Simulation summary

* gold (Au) in Im-3m: r2SCAN cell volume per atom 18 Å3/atom [observed: Au (Fm-3m): volume = 16.96 Å³/atom (diffraction)]
* Mn3FeRu2As3 in Amm2: PBE cell volume per atom 14 Å3/atom
* HfTiZr2O8 in P1: PBEsol (remark: doubtful: this method may have relaxed the cell to another structure than the given one) cell volume per atom 11 Å3/atom
* Ni6PGa2 in P-62m: PBE cell volume per atom 12 Å3/atom
* calcium hexaboride (CaB6) in Pm-3m: r2SCAN cell volume per atom 10 Å3/atom [observed: volume = 10.17 Å³/atom (diffraction)]
* NiCu2 in Immm: PBEsol cell volume per atom 11 Å3/atom
* ordered Si0.625Ge0.375 in P-43m: PBE cell volume per atom 22 Å3/atom
* BiSbS2Br2 in Pmn21: PET-OMat-S+D3(BJ) (machine-learned potential) cell volume per atom 27 Å3/atom
* ordered Si0.75Ge0.25O2 in P3m1: SevenNet-0 (machine-learned potential) cell volume per atom 18 Å3/atom
* Fe2P-type Pt2Ge in P-62m: r2SCAN cell volume per atom 16 Å3/atom
* Ti3CoPt2GeSi2 in Amm2: PET-OMat-S (machine-learned potential) cell volume per atom 15 Å3/atom
* Al4N3F3 in C2: PET-MAD-S 1.6+D3(BJ) (machine-learned potential) cell volume per atom 10 Å3/atom
* zinc-blende ZnSe in F-43m: PBE cell volume per atom 24 Å3/atom [observed: volume = 22.55 Å³/atom (diffraction)]
* Ge2SnSiO8 in Pm: PBEsol cell volume per atom 10 Å3/atom
* cubic calcium titanate in Pm-3m: PBEsol+U cell volume per atom 12 Å3/atom [observed: CaTiO3 (Pnma): volume = 11.18 Å³/atom (298 K, diffraction)]
* SnSiGeN4 in Pm: r2SCAN cell volume per atom 13 Å3/atom